Computed values

zinc-blende AlP [F-43m] by HSE06 -> calculated band gap 2.34 eV; vs experiment: band gap = 2.5 eV (4 K, excitonic edge of the indirect gap)
LaY2LuO6 [P3m1], neutral O vacancy (next to 3 La, 6 O and 3 Y), 30-atom cell, from the pure elements by SevenNet-l3i5 (machine-learned potential) -> formation energy 6.88 eV
FeCo2Pt3 [C2/m], (010) surface, 5.7 Å film by PBE -> work function 5.04 eV
ilmenite-type ZnGeO3 [R-3], neutral Zn-on-Ge antisite, 40-atom cell, from the pure elements by PBEsol -> formation energy 4.33 eV
NiGa2S4 [P-3m1], sheet, 2 layers by PBE+D2 (remark: not the ground state) -> calculated band gap 0.00 eV; vs experiment: bulk NiGa2S4 (P-3m1): band gap = 1.6 eV (0 K, indirect absorption edge against temperature)
C49 TiSi₂, (110)-oriented surface, thickness t = 10.3 Å by r2SCAN -> density of states within about 0.2 eV of the Fermi level 0.396 states/eV per atom
RbSO₂F [P2₁/m] by GLLB-SC -> calculated band gap 6.71 eV
SnF2 [P41212], Ge substituting for Sn, 1 in 8 by PBE0@PBE -> calculated widest gap near the Fermi level 4.961 eV, calculated gap between filled and empty levels 4.961 eV